Computed values

- InGa3Al2As2Sb4 [P1], P1 order with 50% unlike pairs: HSE06 average volume per atom 27.8 Å3/atom
- Ag$_2$LiSbSe$_4$ [I$\bar{4}$2m]: HSEsol average volume per atom 26.3 Å3/atom
- Pb2Te3 [C2/c]: GFN1-xTB (tight binding) (remark: doubtful: it relaxed to a cell whose proportions differ from the given one's by over 8%) average volume per atom 29.4 Å3/atom
- KBiZr$_2$O$_6$ [R3]: r2SCAN average volume per atom 14.4 Å3/atom
- GeSiC [Ima2], at 9 GPa: PET-OMAD-S (machine-learned potential) average volume per atom 12.6 Å3/atom
- CrFe$_2$Ni$_9$ [P4/mmm]: r2SCAN (remark: doubtful) average volume per atom 10.9 Å3/atom
- Pt$_2$NiAl$_3$ [P$\bar{4}$m2]: EAM (force field) average volume per atom 16.2 Å3/atom
- Nb2Mo5 [I4/mmm]: r2SCAN+SOC average volume per atom 16.2 Å3/atom
- Cd$_3$Be$_2$Se$_4$Te [R3m], +2% uniaxial strain along [0001]: PBEsol average volume per atom 24.7 Å3/atom
- indium(II) telluride (InTe) [Fm$\bar{3}$m]: LDA average volume per atom 28.1 Å3/atom; vs experiment: volume 29.22 Å³/atom (diffraction)
- SrZrN2 [I-42d]: HSE06 average volume per atom 17.8 Å3/atom
- NiCrSb2 [P63/mmc]: HSE06 (remark: not the ground state) average volume per atom 20.5 Å3/atom
- Ag6Cu [R-3]: LDA average volume per atom 15.5 Å3/atom
- IrRu [P$\bar{3}$m1]: r2SCAN average volume per atom 13.9 Å3/atom
- B3AlSb3As [Pmm2]: r2SCAN+rVV10 average volume per atom 19.4 Å3/atom
- ordered ScHf$_{0.5}$Zr$_{1.5}$Zn$_3$ [I4mm], -2% biaxial strain in the (001) plane: r2SCAN average volume per atom 18.0 Å3/atom
- Nb$_3$GeN [Cmcm]: PET-OMat-S (machine-learned potential) average volume per atom 14.8 Å3/atom
- Ba$_2$ScTaO$_6$ [P4/mmm], -1.5% uniaxial strain along [001]: LDA average volume per atom 13.4 Å3/atom
- CuAuLi$_8$ [I4$_1$/a]: optPBE-vdW average volume per atom 16.1 Å3/atom
- SbAlPAs [I4$_1$md]: PBEsol average volume per atom 20.0 Å3/atom
- phi-AgIn2 [I4/mcm], +0.5% uniaxial strain along [110]: PBEsol average volume per atom 21.8 Å3/atom; vs experiment: unstrained AgIn2 (I4/mcm): volume 22.17 Å³/atom (diffraction)
- Mo$_2$WMn$_6$Si$_3$ [C2/m]: r2SCAN average volume per atom 11.9 Å3/atom
- YPtAlGe [Cmcm], -4.5% biaxial strain in the (001) plane: PBEsol average volume per atom 18.1 Å3/atom
- Pt5PdCo6 [Immm], +2.4% biaxial strain in the (001) plane: PET-OMat-S (machine-learned potential) average volume per atom 13.7 Å3/atom